Simulation summary

At the r²SCAN level, KMn4AsSe3 [Pmc21] shows a volume of 25.8 Å³/atom.
According to r2SCAN+rVV10, BiRh4Mn3 [No. 166] has a volume of 15.0 Å³/atom.
At the r²SCAN level, Hg2CmF7 [No. 39] shows a volume of 13.8 Å³/atom.
According to r2SCAN+U, Ba2PrMoO6 [C2/m] has a volume of 15.8 Å³/atom.
In experiments on Na3SbS4 (P-421c), the volume is 23.39 Å³/atom (diffraction). According to r²SCAN, Na3SbS4 (sodium thioantimonate) [No. 217] has a volume of 23.1 Å³/atom.
According to r²SCAN, Mg2DyLa [No. 123] has a volume of 29.2 Å³/atom.
At the r²SCAN level, BiCaNa [No. 216] shows a volume of 34.9 Å³/atom.
At the r2SCAN+rVV10 level, Rb2Te2 [No. 127] shows a volume of 38.8 Å³/atom.
At the r²SCAN level, ZnBiNaO4 [No. 7] shows a volume of 14.3 Å³/atom.
According to GGA-PBE, Nb7S12 [No. 6] has a volume of 18.7 Å³/atom.
Measurements on PbCl2 (Pnma) find a volume of 25.91 Å³/atom (diffraction). At the r2SCAN+rVV10 level, PbCl2 (lead dichloride) [No. 174] shows a volume of 26.2 Å³/atom.
According to GGA-PBE, Na3ICl2 [No. 63] has a volume of 32.6 Å³/atom.
When HgRb2O2 (I4/mmm) is measured, the volume is 24.20 Å³/atom (diffraction). At the r2SCAN+rVV10 level, HgRb2O2 [No. 139] shows a volume of 23.6 Å³/atom.
At the r2SCAN+rVV10 level, ZrNF (zirconium nitride fluoride) [No. 164] shows a volume of 14.5 Å³/atom.
According to GGA-PBE, Cr2LiTe4 [No. 12] has a volume of 25.1 Å³/atom.
According to r²SCAN, BeMgS2 [No. 122] has a volume of 18.1 Å³/atom.
At the rev-vdW-DF2 level, PdBr4 [No. 13] shows a volume of 26.7 Å³/atom.
At the r²SCAN level, ZnCdCa [No. 44] shows a volume of 23.4 Å³/atom.
In the lab, LaBO3 (P21/m) shows a volume of 12.86 Å³/atom (diffraction). At the GGA-PBE level, H-lanthanum borate [No. 11] shows a volume of 13.1 Å³/atom.
In experiments on LuSF (R-3m), the volume is 18.72 Å³/atom (diffraction). At the r2SCANh level, LuSF [No. 129] shows a volume of 15.3 Å³/atom.
As measured, H4SO5 (P21/c) has a volume of 9.63 Å³/atom (160 K, diffraction). At the r²SCAN level, (H3O)H2SO4(HSO4)·H2O [No. 1] shows a volume of 10.6 Å³/atom.
As measured, Cs3AsO4 (Pnma) has a volume of 23.30 Å³/atom (diffraction). At the GGA-PBE level, Cs3AsO4 [Pmmn] shows a volume of 24.7 Å³/atom.
When TlNi2S2 (I4/mmm) is measured, the volume is 18.36 Å³/atom (diffraction). According to r²SCAN, TlNi2S2 [I4/mmm] has a volume of 18.3 Å³/atom.
According to r²SCAN, Al2CoLa [No. 63] has a volume of 19.0 Å³/atom.
According to r2SCAN+rVV10, OsS2Br6 [No. 15] has a volume of 29.4 Å³/atom.
According to r²SCAN, Mn6GeSbO12 [No. 146] has a volume of 10.8 Å³/atom.
At the r²SCAN level, Na2B4O10C2 [No. 1] shows a volume of 11.8 Å³/atom.
According to r2SCAN+D4, SiH3Cl [Cmc21] has a volume of 16.1 Å³/atom.
At the r2SCAN+U+rVV10 level, NiK2BrCl4 [No. 123] shows a volume of 28.0 Å³/atom.
According to r²SCAN, TiCrAs [Pnma] has a volume of 14.9 Å³/atom.
As measured, ZnGeAs2 (I-42d) has a volume of 22.40 Å³/atom (diffraction). According to r2SCAN+rVV10, chalcopyrite zinc germanium arsenide [No. 122] has a volume of 22.3 Å³/atom.
In the lab, TiPO4 (Cmcm) shows a volume of 11.09 Å³/atom (diffraction). At the r2SCAN+U level, CrVO4-type titanium(III) phosphate shows a volume of 11.3 Å³/atom.